formula, space group, case, measured, functional, remark, result
RhCo, #187, "(11-20) surface plane, 7.9 Å film", -, DFT (PBEsol), -, density of electronic states g(E) within roughly 0.2 eV on either side of the Fermi level 1.523 states/eV per atom; spin polarisation of the electronic states near the Fermi level -25.95 %; maximum spin magnetic moment on a single atom 1.994 Bohr magnetons
jacutingaite (Pt₂HgSe₃), -, -, -, SCAN, -, density of electronic states g(E) within roughly 0.4 eV on either side of the Fermi level 0.167 states/eV per atom
MgZn2O3, Cm, -, "MgZn2O3 (alloy, P63mc): band gap 3.99 eV (film, optical transmission)", HSE06@PBE, -, calculated band gap 3.4 eV
HfZr, -, "(11-20) film, about 10 Å thick, with Li for the outermost Hf", -, DFT (PBE), -, density of electronic states g(E) within roughly 0.2 eV on either side of the Fermi level 1.131 states/eV per atom
OsRu₃B₈, #38, "neutral N interstitial, 36-atom cell", -, DFT (LDA), -, maximum host-atom displacement 0.495 angstrom
CoCu, #10, -, -, MEAM (force field), -, softest optical mode frequency at q = 0 (negative if unstable) 114.3 1/cm
KAuS, Cmcm, "(100) surface, 9.4 Å film", -, DFT (PBEsol), -, electron affinity χ 2.4 eV
Li₂TaNbO₆, #146, "substitutional Zr on the Ta site, 1 in 4", -, WC, -, net spin magnetic moment per cell 1 Bohr magnetons; maximum spin magnetic moment on a single atom 0.092 Bohr magnetons
AgCuAl₄, #67, -, -, PET-MAD-S 1.6 (machine-learned potential), -, maximum zone-centre vibrational frequency of the computational cell 312.5 1/cm
fluorite-type Al2Cu, Fm-3m, "(110) surface, 10.1 Å film", -, DFT (LDA), doubtful: it includes the strain energy of another functional's geometry, surface energy 1.5 J/m2
TbLaCo₄, #216, "neutral Co on the Tb site, 24-atom cell", -, DFT (PBEsol), -, density of electronic states g(E) within roughly 0.4 eV on either side of the Fermi level 1.953 states/eV per atom; spin polarisation of the electronic states near the Fermi level -67.01 %; net spin magnetic moment per cell 32.9 Bohr magnetons; maximum spin magnetic moment on a single atom 5.772 Bohr magnetons
Hf₂ZrSe₆, #164, "substitutional P on the Se site (site 2 of 3), 16.7% P", -, PBE+D3(BJ), doubtful, net spin magnetic moment per cell 0.143 Bohr magnetons; maximum spin magnetic moment on a single atom 0.036 Bohr magnetons
PdNiGeSi, #11, "(010) surface plane, 5.1 Å film", -, DFT (PBEsol), -, ⟨d_NN⟩ 2.286 angstrom; slab thickness between the outermost nuclei 3.392 angstrom; smallest interatomic separation 2.204 angstrom
CdZnO2, P3m1, "(11-20) surface, 10.1 Å film", -, PBEsol+D3(BJ), -, electron affinity χ 5.1 eV
BaCaTi₂O₆, #38, "neutral vacant O site (3-fold site), 30-atom cell, from the pure elements", -, SCAN, doubtful: it includes the strain energy of another functional's geometry, ΔE_f 5.5 eV
GeSiCSn, #156, "(11-20) surface plane, 7.4 Å film", -, PBE+D3(BJ), -, IP 4.5 eV